Simulation summary

According to r2SCAN+U, CrWO3F3 (P1) has an energy of the lowest non-ferromagnetic order relative to the ferromagnetic state of -6 meV per magnetic atom. According to r2SCAN+rVV10, ordered GeSe0.5S0.5 (R3m) has a volume per atom of 21.7 Å³/atom. According to r2SCAN, Ti3Ru2RhAs3 (Amm2) has a ρ_calc of 8.31 g/cm3, a signed distance to the hull of all other phases (positive above) of 47 meV atom⁻¹, a cohesive energy (E_coh) of 5.34 eV per atom and a density of states at the Fermi energy of 0.45 per eV per atom. At the HSE06 level, c-boron phosphide shows a calculated bandgap of 1.96 eV. Measurements on BP (F-43m) find a band gap of 2.0 eV (zinc blende). At the PBEsol level, Ba2ZnWO6 (R-3m) shows a ρ_calc of 7.53 g/cm3. According to r2SCAN, FePtAu (P4mm) has a volume per atom of 15.1 Å³/atom. According to HSE06, half-Heusler TiRhBi has a calculated bandgap of 1.28 eV. According to PBE, In2WO4 (I-42d) has a magnetic moment of 0.00 μB per atom. At the r2SCAN+U level, Li2NiF5 (C2/m) shows an enthalpy of formation of -2.54 eV per atom. At the PBE level, Ca6Pt3Ge (P63mc) shows a volume per atom of 25.1 Å³/atom. At the r2SCAN level, TlBa2TaO6 (R-3) shows a volume per atom of 14.9 Å³/atom. According to r2SCAN, LaZn2Ga2 (I4/mmm) has a calculated bandgap of 0.00 eV. According to r2SCAN, BaZrO3 (P63/mmc) has an enthalpy of formation of -3.53 eV per atom. Experimentally, BaZrO3 (Pm-3m) has a formation enthalpy of -1780 kJ/mol (298 K, Barin's thermochemical tables). According to r2SCAN+rVV10, TlPb2BiO4 (P4/nmm) has an enthalpy of formation of -1.11 eV per atom. According to HSE06, α-germanium selenide (Pnma) has a calculated direct band gap of 1.19 eV. Experiment gives GeSe (Pnma) a smallest direct gap of 1.21 eV (orthorhombic layered, 300 K, photoreflectance). At the PBE level, FeAu3Zn2 (P-3m1) shows a volume per atom of 15.9 Å³/atom. At the HSE06 level, MnFeO4 (Imma) shows a calculated direct band gap of 3.04 eV and a ρ_calc of 4.57 g/cm3. At the r2SCAN+rVV10 level, Eu2GeS4 (P21) shows a largest atomic magnetic moment of 6.84 μB, a spontaneous magnetization of 0.97 T and an energy of the lowest non-ferromagnetic order relative to the ferromagnetic state of 3 meV per magnetic atom. According to HSE06, Cs2FeF7 (I4/mmm) has an enthalpy of formation of -2.22 eV per atom. At the HSE06 level, MgMnO3 ilmenite shows a volume per atom of 9.6 Å³/atom. At the r2SCAN level, NaNiH3 (Pm-3m) shows a largest atomic magnetic moment of 0.84 μB, a spontaneous magnetization of 0.00 T and an energy of the lowest non-ferromagnetic order relative to the ferromagnetic state of -53 meV per magnetic atom. At the HSE06 level, rhodium oxyhydroxide (R3m) shows a calculated direct band gap of 3.45 eV. At the r2SCAN level, AgCrZrS4 (Imma) shows a ρ_calc of 4.38 g/cm3, a signed distance to the hull of all other phases (positive above) of 6 meV atom⁻¹ and a cohesive energy (E_coh) of 4.60 eV per atom. According to HSE06, CsTlHfO3 (Cmcm) has a calculated direct band gap of 4.12 eV, a ρ_calc of 6.92 g/cm3 and a signed distance to the hull of all other phases (positive above) of 12 meV atom⁻¹. According to r2SCAN, allabogdanite (Fe2P) (Pnma) has a largest atomic magnetic moment of 2.72 μB, a spontaneous magnetization of 1.07 T, an abs((N_↑ − N_↓)/(N_↑ + N_↓)) at E_F of 50 % and an energy of the lowest non-ferromagnetic order relative to the ferromagnetic state of 125 meV per magnetic atom. Measurements on Fe2P (P-62m) find an ordered moment of 2.2 μB (for Fe, the largest, at the site with five P neighbours, by neutron diffraction). Measurements on Fe2P (hexagonal, P-62m) find a saturation moment per atom of 0.98 μB. At the r2SCAN level, CuMnO2 (C2/m) shows a ρ_calc of 5.46 g/cm3, a signed distance to the hull of all other phases (positive above) of -14 meV atom⁻¹ and a cohesive energy (E_coh) of 4.72 eV per atom. As measured, it has a density of 5.34 g/cm³ (crednerite). According to PBE against the same mixture, Ta7Ni7B2P5 (Amm2) (compare: mixture) has a formation energy from competing phases (GGA-PBE) of 28 meV atom⁻¹. According to r2SCAN+U, Li3Co2SbO6 (C2/m) has a volume per atom of 9.6 Å³/atom. According to PBE, NaBeSb (P63/mmc) has a volume per atom of 23.4 Å³/atom. Experimentally, it has a volume of 23.10 Å³/atom (diffraction). According to r2SCAN+U, KPdCrF6 (C2) has an enthalpy of formation of -2.53 eV per atom. At the r2SCAN level, Cu3TiO4 (P-1) shows a ρ_calc of 5.31 g/cm3 and a cohesive energy (E_coh) of 5.05 eV per atom. At the PBEsol level, YCo2Si2 (I4/mmm) (compare: elements) shows a V_PBEsol of 14.21 Å³/atom and a PBEsol formation enthalpy ΔH_f at 0 K of -0.904 eV per atom.